Calculated properties

crystal  space group  case  theory  remark  result  observed
CaSc₃(BO₃)₄  No. 155  -  r2SCAN meta-GGA  -  B–O nearest-neighbor distance 1.37 Å; Sc–O nearest-neighbor distance 2.05 Å; Ca–O nearest-neighbor distance 2.46 Å  -
Mg₃(TeO₃)₂Br₂  No. 12  -  r2SCAN+rVV10  -  average electron effective mass 0.76 m_0  -
V5Ru2Ir  I4/mmm  -  r2SCAN meta-GGA  -  V 3d contribution to N(EF) in states per eV per V atom 1.05; Ru 4d contribution to N(EF) in states per eV per Ru atom 0.49; Ir 5d contribution to N(EF) in states per eV per Ir atom 0.43  -
FrK₂Ga₉  No. 119  -  r2SCAN shifted to the HSE06 gap  -  refractive index n (λ → ∞) 5.17; high-frequency dielectric constant ε∞ 26.7; index of refraction at 589 nm 4.82; long-wavelength birefringence 0.315; Δn(589 nm) 1.885; direct absorption onset at α = 1 μm⁻¹ 0.62 eV  -
La₃Ir₇Ga₂  No. 166  iridium-193 Mössbauer spectra  r2SCAN meta-GGA  -  mean IS (vs. metallic Ir) 0.62 mm/s  -
Rb3LiTl2I6  C2/m  -  r2SCAN+rVV10  -  ΔHf -1.3 eV per atom  -
LaSnBi  No. 63  -  r2SCAN+rVV10  -  density of states at the Fermi level 0.34 per eV per atom  -
Y₈C₅  No. 12  -  r2SCAN meta-GGA  -  average volume of yttrium atoms by Bader partitioning 20.1 Å^3; average volume of carbon atoms by Bader partitioning 22.2 Å^3  -
rock-salt erbium monoantimonide  No. 225  -  r2SCAN+rVV10  4f levels left out  theoretical VBM–CBM gap 0.0 eV  -
La₄GaPS₂  No. 10  -  r2SCAN+rVV10  -  stiffness coefficient c44 53.0 GPa; stiffness coefficient c55 55.8 GPa; stiffness coefficient c66 41.3 GPa; stiffness coefficient c15 -20.3 GPa; stiffness coefficient c25 22.6 GPa; stiffness coefficient c35 1.0 GPa  -
Ni2CuGa2  P4/mbm  -  r2SCAN meta-GGA  -  abs(CQ) for Cu 9.87 MHz; maximum copper nuclear quadrupole resonance (NQR) frequency 4.93 MHz; electric field gradient Vzz at Ga -6.37 ×10²¹ V/m²; quadrupole asymmetry parameter for gallium 0.82; abs(CQ) for Ga 26.4 MHz; maximum gallium nuclear quadrupole resonance (NQR) frequency 14.6 MHz  -
Mg₂TiRh₂  No. 65  -  r2SCAN meta-GGA  -  cell volume per atom 17 Å^3/atom  -
Ca₂MgPt₄Sn₃  No. 115  -  r2SCAN meta-GGA  -  reflectivity at 450 nm 43 %; reflectivity at 550 nm 57 %; reflectivity at 633 nm 63 %; reflectivity at 650 nm 66 %  -
ordered Ba₀.₅Ca₀.₅Te  No. 194  -  HSE06 hybrid DFT  -  theoretical VBM–CBM gap 2.0 eV  -
ScRuSb₂  No. 129  -  r2SCAN meta-GGA  -  stiffness coefficient c11 162 GPa; stiffness coefficient c12 88.6 GPa; stiffness coefficient c13 51.4 GPa; stiffness coefficient c33 133 GPa; stiffness coefficient c44 32.7 GPa; stiffness coefficient c66 67.4 GPa  -
CsKSiSe3  C2/m  -  r2SCAN+rVV10  -  abs(CQ) for K 1.23 MHz; maximum potassium nuclear quadrupole resonance (NQR) frequency 0.669 MHz; electric field gradient Vzz at Si -3.20 ×10²¹ V/m²; quadrupole asymmetry parameter for silicon 0.73  -
Y₂NS  No. 166  -  r2SCAN meta-GGA  -  stiffness coefficient c11 232 GPa; stiffness coefficient c12 69.7 GPa; stiffness coefficient c13 77.1 GPa; stiffness coefficient c33 218 GPa; stiffness coefficient c44 99.2 GPa; stiffness coefficient c14 18.6 GPa  -
Tl2YInI6  R3  -  r2SCAN+rVV10  -  energy above hull (E_hull) 60 meV atom⁻¹; cohesive energy Ec 3.04 eV per atom; crystal density 5.14 g/cc; ΔEf with SOC -0.948 eV per atom  -
CrAu₃  No. 139  -  r2SCAN meta-GGA  -  cell volume per atom 17 Å^3/atom  -
UVSe₃  No. 62  -  r2SCAN meta-GGA  -  effective mass of electrons along the crystallographic c axis 2.0 m_0; a-axis electron effective mass 6.0 m_0; electron mass parallel to the b-axis 7.0 m_0  -
Bi2ZnS4  C2/m  -  r2SCAN meta-GGA  -  ΔE(VB1–VB2) 0.03 eV  -
SrHgGeS₄  No. 40  -  r2SCAN+rVV10  -  electron effective mass for density of states calculations 0.87 m_0; conduction-band effective DOS at room temperature 2e+19 cm⁻³; gap to the next-higher conduction band 0.43 eV; effective hole mass 0.75 m_0; m*_DOS,h 0.98 m_0; NV (300 K) 2.4e+19 cm⁻³  -
Ta₂Cu  No. 139  -  r2SCAN meta-GGA  -  volume-specific absorption cross-section σ_abs/V of a small sphere in H₂O (400–700 nm) 14 μm²/μm³; volume-specific absorption cross-section σ_abs/V of a small sphere in H₂O (700–1350 nm) 4.4 μm²/μm³  -
La₃In₄Al₂  No. 12  -  r2SCAN meta-GGA  -  real permittivity ε′ at 633 nm -4.6; imaginary part of the dielectric constant at a wavelength of 633 nm 23  -
MgInAlO₄  No. 91  -  r2SCAN meta-GGA  -  theoretical VBM–CBM gap 3.5 eV  -
K₂GaP₂  No. 14  -  r2SCAN+rVV10  -  K 3p electron count per atom (filled states) 6.0; centre of gravity of the occupied K 3p states with respect to the top of the valence band -14.54 eV; Ga 4s electron count per atom (filled states) 1.1; centre of gravity of the occupied Ga 4s states with respect to the top of the valence band -7.22 eV; Ga 4p electron count per atom (filled states) 2.0; P 3p electron count per atom (filled states) 4.1  -
Cs2CuNbS4  Fddd  -  r2SCAN+rVV10 shifted to the HSE06 gap  -  direct absorption onset at α = 1 μm⁻¹ 3.05 eV; theoretical absorption threshold measured from the band-gap energy 0.39 eV; direct absorption onset at α = 10 μm⁻¹ 3.38 eV; direct contribution to the absorption coefficient at 589 nm 0.00 per μm; theoretical maximum power conversion efficiency of a 0.5 μm thick solar cell from direct absorption 3.4 %  -
Sc₈IrSn₂  No. 12  -  r2SCAN meta-GGA  -  worst-axis ρ0λ 56.3 ×10⁻¹⁶ Ω m²  -
PdBiSb  Pmn21  -  r2SCAN+rVV10  -  Pd 4d contribution to N(EF) in states per eV per Pd atom 0.23; Bi 6s contribution to N(EF) in states per eV per Bi atom 0.053; Bi 6p contribution to N(EF) in states per eV per Bi atom 0.41; Sb 5s contribution to N(EF) in states per eV per Sb atom 0.071; Sb 5p contribution to N(EF) in states per eV per Sb atom 0.47  -
CuScTe₂  No. 156  -  HSE06 hybrid DFT  -  theoretical VBM–CBM gap 0.8 eV  -
CaRuGe3  P63/mmc  -  r2SCAN meta-GGA  -  stiffness coefficient c11 168 GPa; stiffness coefficient c12 117 GPa; stiffness coefficient c13 51.3 GPa; stiffness coefficient c33 186 GPa; stiffness coefficient c44 58.1 GPa  -
ZnTe (zinc telluride)  -  -  r2SCAN+rVV10  -  shear modulus G 25.2 GPa; tensile modulus 65.1 GPa; Poisson's ratio 0.29; crystal density 5.70 g/cc; bulk modulus 52.2 GPa; universal anisotropy index A^U 0.71  shear modulus = 23.4 GPa, Young's modulus = 61 GPa (literature aggregate value), Poisson's ratio = 0.31, density = 5.641 g/cm³ (sphalerite type, 298 K, X-ray diffraction), bulk modulus = 52.8 GPa (zincblende, low-temperature limit)